Computed values

Compound & Space group & System & Method & Remark & Result & experimental value \\
\hline
rock-salt tantalum(IV) carbide & - & - & PET-OMAD-S (machine-learned potential) & - & modulus of rigidity (Hill average) 156.3 GPa; Young's modulus E in the Hill approximation 400.9 GPa; elastic stiffness coefficient c$_{11}$ 663.3 GPa; elastic stiffness coefficient c$_{12}$ 129.3 GPa; elastic stiffness coefficient c$_{44}$ 107.5 GPa; isotropic Poisson ratio (VRH) 0.282 & shear modulus = 220 GPa (B1, 300 K), Young's modulus = 540 GPa, C11 = 550 GPa (B1, single crystal, neutron data), C12 = 150 GPa (B1, single crystal, neutron data), C44 = 190 GPa (B1, single crystal, neutron data), Poisson's ratio = 0.24 (experiment of Brown et al. 1966) \\
stannic sulfide & Fd-3m & - & LDA & - & computed minimum vertical band gap 1.075 eV & SnS2 (CdI2 type (C6), P-3m1): smallest direct gap = 2.88 eV (direct transition, optical absorption) \\
Zr3STe5 & P3m1 & Bi substituting for Te (site 4 of 5), 1 in 20 & PBE & - & near-Fermi-level density of states (DOS, window half-width ≈ 0.4 eV) 0.358 states/eV per atom & - \\
indium gallium nitride InGa$_5$N$_6$ & R3 & Si atom occupying a Ga lattice site (Si$_{Ga}$) (site 3 of 3), 1 in 10 & PBEsol & - & lattice parameter a 5.608 Å; c-axis length 15.76 Å; ⟨d$_{NN}$⟩ (dopant site, 4-fold coordination) 1.778 Å; relative change in volume per atom -0.476 % & - \\
C15 TaV2 & Fd-3m & neutral Ta vacancy, 24-atom cell, V-rich & PBE & - & E$_f$ 5.05 eV & - \\
GePd$_6$Si$_2$ & P3 & - & LDA & - & near-Fermi-level density of states (DOS, window half-width ≈ 0.4 eV) 0.211 states/eV per atom & - \\
cesium iron sulfide CsFeS$_2$ & Imm2 & N atom occupying a S lattice site (N$_{S}$) (6-fold site), 1 in 16 & r2SCAN+rVV10 & doubtful: it includes the strain energy of another functional's geometry & substitution energy 2.51 eV & - \\
BN & - & sheet & HSE06@PBE & - & E$_{vac}$ − E$_{CBM}$ 0.98 eV & - \\
phenacite-type trigermanium tetranitride & - & C atom occupying a N lattice site (C$_{N}$) (site 2 of 2), 12.5% C & LDA & - & computed occupied-unoccupied gap 0.000 eV & - \\
ordered Ga$_{0.25}$In$_{0.75}$Sb & Pmm2 & - & PET-OMat-S+D3(BJ) (machine-learned potential) & - & mean atomic volume 33.4 A^3/atom & - \\
germanium monohydride & - & two-dimensional crystal & rev-vdW-DF2 & - & ionisation energy 4.51 eV & - \\
(11-20)-oriented ordered Ga$_{0.75}$Al$_{0.25}$As surface & P3m1 & 10.0 Å film & PBEsol & - & E$_{vac}$ − E$_{CBM}$ 3.98 eV & - \\
Fe$_3$Co$_2$Pd intermetallic & Cmmm & (100) surface plane, 6.0 Å film & PBE & - & average nearest-neighbor distance ⟨d$_{NN}$⟩ 2.473 Å; z$_{max}$ − z$_{min}$ of the slab's atomic positions 4.282 Å; shortest interatomic contact 2.426 Å & - \\
hafnium zirconium titanium nitride Hf$_2$ZrTiN$_4$ & C2/m & - & PBEsol & - & mean atomic volume 11.0 A^3/atom & - \\
ordered Sn$_{0.5}$Si$_{0.5}$O$_2$ & C222$_1$ & - & PBE & - & m$_e$* 0.55 m0 & - \\
(010)-oriented GeNa$_2$O$_4$Zn surface & C2/m & 4.5 Å film & HSE06@PBE & - & computed electronic band gap 2.50 eV & - \\